DFT results

## LaVO4 (I41/a), on the lattice of LaTaO4
DD-r2SCANH+SOC results
calculated bandgap energy: 5.4 eV
measured: unstrained LaVO4 (monoclinic monazite, P21/c): band gap = 3.4 eV (powder, 300 K, diffuse reflectance)

## potassium lithium cadmium selenide (KLiCdSe2) (P3m1)
DFT-PBEsol results
ΔHf: -1.0 eV per atom

## indium gallium arsenide (In2Ga3As5) (I-4m2)
r2SCANh results
calculated bandgap energy: 0.9 eV
measured: Ga0.6In0.4As (alloy, F-43m): band gap = 0.9 eV (polycrystal, direct, n-type, extrapolated to 0 K, optical absorption)

## Ca2NF (calcium nitride fluoride) (Fd-3m)
DFT-r2SCAN results
ΔHf: -2.3 eV per atom

## Ni2AgAl3 (P4/mmm)
PET-OMat-S (machine-learned potential) results
lowest zone-center optical phonon frequency (negative if imaginary): 73.80 cm^-1

## dolomite-type CdMgC2O6
DFT-r2SCAN results
static dielectric constant: 8

## SrPbF6 (strontium hexafluoroplumbate) (P312)
DFT-r2SCAN results
static dielectric constant: 6

## GaAl5P5As (Cm), ε_biax = +2% in the (001) plane, all other strains zero
PET-OMAD-S (machine-learned potential) results
E_strain: 9.600 meV/atom
average in-plane stress (tensile positive): 3.551 GPa

## Ga2B2AsP3 (Pm)
DFT (LDA) results
calculated bandgap energy: 0.3 eV

## MnIr2Ga (Fm-3m)
DFT-HSE06 results
net magnetic moment μ: 1.1 μ_B/atom

## Ca4BiTe2Br (I4/mmm)
GAM results
remark: doubtful
mh* (harmonic average over directions): 0.447 m_e

## barium hafnium selenide (Ba2HfSe4) (I4/mmm), ε_biax = +1.5% in the (001) plane, all other strains zero
PBEsol+D3(BJ) results
calculated bandgap energy: 0.3 eV